When AgCuF6 in P312, No. 149 is calculated with WC, the net magnetization is 0.00 Bohr magnetons per atom.
When ZrTiPbO2 in Cmcm, No. 63 is calculated with DFT (PBEsol), the net magnetization is 0.12 Bohr magnetons per atom.
When CoPt2Ni in P2/m, No. 10 is calculated with HSE12, the net magnetization is 0.89 Bohr magnetons per atom.
When IrRh5Ni3 in P31m, No. 157 is calculated with r2SCAN+rVV10, the net magnetization is 0.38 Bohr magnetons per atom.
When Sc2MnRu2Sn in P-3m1, No. 164 is calculated with AM05, the net magnetization is 0.47 Bohr magnetons per atom.
We ran r2SCAN+rVV10 on Co3Ge in I4/mmm, No. 139 and found that its net magnetization is 0.94 Bohr magnetons per atom.
We ran HSE06 hybrid DFT on BaMn2PbGe in Cmcm, No. 63 (remark: not the ground state) and found that its net magnetization is 1.71 Bohr magnetons per atom.
When Ta5Fe in P4/mmm (+1.2% biaxial strain in the (100) plane) is calculated with DFT-LDA, the net magnetization is 0.06 Bohr magnetons per atom.
When FePd2Cu in P4/mmm is calculated with DFT (PBEsol), the net magnetization is 0.87 Bohr magnetons per atom.
When Y2TiInN in P4/mmm, No. 123 is calculated with r2SCAN+SOC, the net magnetization is 0.36 Bohr magnetons per atom.
We ran HSE06 hybrid DFT on Cs2NiO2 in I4/mmm and found that its net magnetization is 0.40 Bohr magnetons per atom.
We ran DFT-LDA on FeCo2Sb in I4/mmm, No. 139 and found that its net magnetization is 1.01 Bohr magnetons per atom.
We ran DFT-LDA on WRu3Co2 in P-6m2, No. 187 and found that its net magnetization is 0.37 Bohr magnetons per atom.
We ran DFT (PBEsol) on Ni2GeO4 (nickel germanate) in Fd-3m, No. 227 and found that its net magnetization is 0.57 Bohr magnetons per atom.
We ran r2SCAN meta-GGA on GdTi2Mn3 in P4/mmm (remark: not the ground state; doubtful) and found that its net magnetization is 2.46 Bohr magnetons per atom.
We ran PBEsol0 on AcCuTeO6 in P312, No. 149 and found that its net magnetization is 0.22 Bohr magnetons per atom.
We ran PBEsol+SOC on Mn3Ga2Al in Cmmm, No. 65 and found that its net magnetization is 1.25 Bohr magnetons per atom.
We ran LDA (VWN) on NiZn2Si in I4/mmm (on the lattice of NiCu2Si) and found that its net magnetization is 0.00 Bohr magnetons per atom.
When NbCrC2 in P4/mmm, No. 123 is calculated with mBEEF, the net magnetization is 0.63 Bohr magnetons per atom.
We ran r2SCAN0 on CaRuO4 in I4_1/a, No. 88 (+1% biaxial strain in the (001) plane, other dimensions held) and found that its net magnetization is 0.00 Bohr magnetons per atom.
When Mn2GeSe4 in I-42m is calculated with r2SCAN meta-GGA (remark: doubtful: it relaxed to a cell whose proportions differ from the given one's by over 8%), the net magnetization is 0.00 Bohr magnetons per atom.
When PrCu2B2 in Fmmm is calculated with DFT (PBEsol), the net magnetization is 0.35 Bohr magnetons per atom.
When SrFe2O6 in P-31m, No. 162 is calculated with r2SCAN meta-GGA (remark: not the ground state), the net magnetization is 0.67 Bohr magnetons per atom.
When FePt2Ni in P4/mmm is calculated with r2SCAN+rVV10, the net magnetization is 1.28 Bohr magnetons per atom.
When L12 NiPt3 in Pm-3m is calculated with r2SCAN-L (remark: doubtful), the net magnetization is 0.37 Bohr magnetons per atom.
We ran HSE06 hybrid DFT on ZrMoSi6 in P4/mmm, No. 123 and found that its net magnetization is 0.06 Bohr magnetons per atom.
When Fe2Ga2S5 in P-3m1, No. 164 is calculated with optB86b-vdW (remark: not the ground state), the net magnetization is 0.82 Bohr magnetons per atom.
When Co0.25Ni0.75 (alloy, Fm-3m) is measured, the saturation moment per atom is 0.89 μB. When CoNi3 in I4/mmm, No. 139 is calculated with AM05, the net magnetization is 0.87 Bohr magnetons per atom.
When VCr in Pm-3m, No. 221 (on the lattice of VMo) is calculated with mBEEF, the net magnetization is 0.00 Bohr magnetons per atom.
We ran r2SCAN meta-GGA on MnRhPtAl in F-43m and found that its net magnetization is 1.24 Bohr magnetons per atom.
We ran DFT (PBEsol) on HfAuCoZn in F-43m, No. 216 (remark: not the ground state) and found that its net magnetization is 0.21 Bohr magnetons per atom.
As measured, Co2B (I4/mcm) has a net moment of 0.54 μB/atom (at a low temperature, by magnetometry, on a single crystal). We ran r2SCAN+rVV10 on Co2B (dicobalt boride) in I4/mcm, No. 140 and found that its net magnetization is 0.88 Bohr magnetons per atom.